First-principles data

Calculations on a Te substitutional on S in a sheet of B₆C₃SeS₂ (substituted fraction x = 1/6) with PBE (remark: doubtful) yield a VBM depth below vacuum of 4.50 eV. Calculations on a thin film exposing the (110) face of NiPt (≈8-Å-thick layer, film plane {100} in the underlying cubic frame) with PBE yield a total magnetic moment per atom of 0.51 μB per atom. Calculations on a neutral Si antisite on the Ge site (site 3 of 4) in trigonal Ge₄SiC (space group P3m1) (vs. pure elements, 24 atoms/cell) with PBEsol (remark: doubtful: it includes the strain energy of another functional's geometry) yield a formation energy of -0.04 eV. With PBEsol, we obtain for the (0001) facet of rhombohedral gadolinium(III) oxide (Gd₂O₃) (space group R-3c) (10.1 Å thin film) a specific surface energy of 1.37 J m-2. Calculations on orthorhombic Zn₂Ni₂TiSiO₈ (space group Imm2) with CHGNet 0.3.0 (machine-learned potential) yield a vt (polycrystal) of 3.011 km/s and an elastic-constant Debye temperature TD of 461.9 K. With BLYP, we obtain for SrCaIr3O8 (space group R3m) a density of electronic states g(E) within roughly 0.4 eV on either side of the Fermi level of 0.471 states/eV per atom. With vdW-DF, we obtain for the (10-10) facet of hcp technetium (7.1 Å thin film) a calculated energy gap of 0.00 eV. In the lab, bulk Tc (P63/mmc) shows a band gap of 0 eV (a metal, no gap). With EAM (force field), we obtain for the (11-20) surface of AlCu (space group R-3m) (8.3 Å film) a specific surface energy of 1.43 J m-2. With PET-MAD-S 1.6 (machine-learned potential), we obtain for the (110) surface of chalcopyrite MgSiN2 (space group I-42d) (9.8 Å film) a specific surface energy of 2.20 J m-2. With PBEsol+D3(BJ), we obtain for a Bi substitutional on Sn (next to 3 S and 3 Se) in rhombohedral Sn₄S₅Se₃ (space group R3m) (substituted fraction x = 1/8) (remark: doubtful: it includes the strain energy of another functional's geometry) a substitutional energy of 1.17 eV. With PBE, we obtain for a neutral Si monovacancy in orthorhombic HfPdSi (space group Pnma) (simulation box of 24 atoms) a calculated highest occupied to lowest unoccupied eigenvalue gap of 0.000 eV. With GFN1-xTB (tight binding), we obtain for trigonal Ga₂PAs (space group P3m1) a maximum phonon frequency at Γ (simulation cell) of 320.2 cm-1. With LDA, we obtain for the (11-20) facet of rhombohedral dibarium nitride (Ba₂N) (space group R-3m) (3.9 Å thin film) a density of electronic states g(E) within roughly 0.2 eV on either side of the Fermi level of 0.244 states/eV per atom. Calculations on the (11-20) facet of trigonal InAlSb₂ (space group P3m1) (4.5 Å thin film) with rSCAN yield a VBM depth below vacuum of 5.45 eV. Calculations on the (110) facet of thortveitite-type indium germanate (space group C2/m) (10.6 Å thin film) with HSE06@PBE yield an E_vac − E_CBM of 5.60 eV. Calculations on the (010) facet of monoclinic CoV₂Se₄ (space group C2/m) (6.7 Å thin film) with LDA yield a density of electronic states g(E) within roughly 0.2 eV on either side of the Fermi level of 0.730 states/eV per atom. Calculations on a Ga substitutional on Si (next to 1 Nb, 9 Si, 1 Ta and 3 W) in monoclinic TaNbWSi₆ (space group P2) (substituted fraction x = 1/24) with r2SCAN (remark: doubtful: it includes the strain energy of another functional's geometry) yield a substitutional energy of 0.23 eV. Calculations on the (111) facet of antifluorite diberyllium boride (space group Fm-3m) (7.9 Å thin film) with PBE yield a specific surface energy of 1.70 J m-2. With PBEsol, we obtain for the (11-20) facet of rhombohedral InAlO₃ (space group R3c) (10.3 Å thin film) an E_vac − E_CBM of 4.82 eV. Calculations on the (11-20) surface of La2ScAlO6 (space group R-3) (5.6 Å film) with PBEsol yield a mean NN distance of 1.979 angstrom, a film thickness (nucleus to nucleus) of 4.755 angstrom and a shortest nearest-neighbor distance of 1.836 angstrom. Calculations on the (110) facet of cubic HfW (space group Pm-3m) (14.0 Å thin film) with LDA (remark: doubtful: it includes the strain energy of another functional's geometry) yield a specific surface energy of 2.39 J m-2. Calculations on an isolated sheet of orthorhombic WMoTe₄ (space group Pmma) (2L) with HSE06@PBE yield a calculated energy gap of 1.40 eV. With PBE, we obtain for a neutral Te antisite on the Se site (next to 3 Cd and 1 Zn) in trigonal Cd₃ZnSe₂Te₂ (space group P3m1) (vs. pure elements, 32 atoms/cell) a formation energy of 0.46 eV. Calculations on rhombohedral CuAlHfTiO₆ (space group R3) with MACE-MPA-0 (machine-learned potential) yield a shear modulus (VRH average) of 65.23 GPa, a VRH Young's modulus of 173.8 GPa, a stiffness matrix element C11 of 305.9 GPa, a stiffness matrix element C12 of 164.1 GPa, a stiffness matrix element C13 of 98.84 GPa and a stiffness matrix element C33 of 243.6 GPa.